Simulation summary

| compound | symmetry | case | observed | theory | remark | result |
|---|---|---|---|---|---|---|
| C8H6N2O2Se4 | P-1 | +1.6% biaxial strain in the (100) plane, other dimensions held | - | N12-SX | - | calculated minimum direct band gap 1.417 eV |
| W2Zr2N3 | C2/m, no. 12 | -0.8% uniaxial strain along [100] | - | HSE06 | - | calculated electronic band gap 0.00 eV |
| AlNi4U | F-43m, no. 216 | +3% biaxial strain in the (001) plane, other dimensions held | - | MACE-MPA-0 (machine-learned potential) | without LO-TO splitting | highest Γ-point phonon frequency 297 cm^-1 |
| ordered Sn0.25Ge0.25Si0.5N | I-4, no. 82 | - | - | r2SCAN+rVV10 | - | mean density of states in a window of roughly ±0.2 eV centred on EF 0.141 states/eV per atom |
| BiSnPd2Au2 | Cmcm, no. 63 | - | - | r2SCAN | - | formation energy from the elements -0.20 eV/atom |
| RbCrSnSe4 | P1 | P1 order with 67% unlike pairs | - | LDA+U | - | total magnetic moment per atom 0.43 μB/atom |
| ordered Sr0.75Ca0.25S | P4/mmm, no. 123 | - | - | GW (G0W0@r2SCAN) | - | calculated minimum direct band gap 4.232 eV |
| Fe6PtMn | P-6m2, no. 187 | - | - | PBEsol+DMFT | - | largest local d moment surviving at long times in the paramagnet 3.356 μB; maximum equal-time d-shell moment 3.580 μB |
| CuSrSeF | P4/nmm, no. 129 | -0.75% biaxial strain in the (001) plane | CuSrSeF (P4/nmm): band gap 2.8 eV (film, UV-vis-NIR optical transmission) | MS2 | - | calculated electronic band gap 1.57 eV |
| ordered Ba0.25Ca0.75MgSbH | I4mm, no. 107 | - | - | PET-OMAD-S (machine-learned potential) | - | stiffness matrix element C44 26.92 GPa; Poisson's ratio νH in the Hill approximation 0.255; aggregate compressional wave velocity VP 4.103 km s⁻¹; polycrystalline shear wave velocity 2.354 km s⁻¹; θD^el 280.5 K |
| Pd2Rh4Sc2B | I4/mmm, no. 139 | - | - | MACE-MPA-0 (machine-learned potential) | - | formation energy from the elements -0.79 eV/atom |
| SrCaY4O8 | Amm2 | +1.2% biaxial strain in the (001) plane | - | PBEsol | - | V/N 14.4 A^3/atom |
| CuLaSb | P63/mmc, no. 194 | - | - | BEEF-vdW | - | mean density of states in a window of roughly ±0.4 eV centred on EF 0.244 states/eV per atom |
| GaMn6ZrSi5 | P-6m2, no. 187 | - | - | SevenNet-0 (machine-learned potential) | - | lowest Γ-point phonon frequency excluding acoustic modes (imaginary reported as negative) -49.61 cm^-1 |
| ordered La2PtPdAs1.5P0.5 | C2, no. 5 | +2% biaxial strain in the (001) plane, other dimensions held | - | r2SCAN | - | avg. NN distance rNN 2.744 Å; shortest As nearest-neighbour distance 2.577 Å; distance from As to its farthest first-shell neighbor 2.614 Å |
| orthorhombic sodium borofluoride | - | +1.2% uniaxial strain along [001] | unstrained NaBF4 (orthorhombic, Cmcm): refractive index 1.3068 (at 589 nm, greatest principal value) | PBEsol | - | lowest Γ-point phonon frequency excluding acoustic modes (imaginary reported as negative) 47.41 cm^-1; ε∞ (isotropic average) 1.779; zero-frequency electronic refractive index (directional average) 1.334 |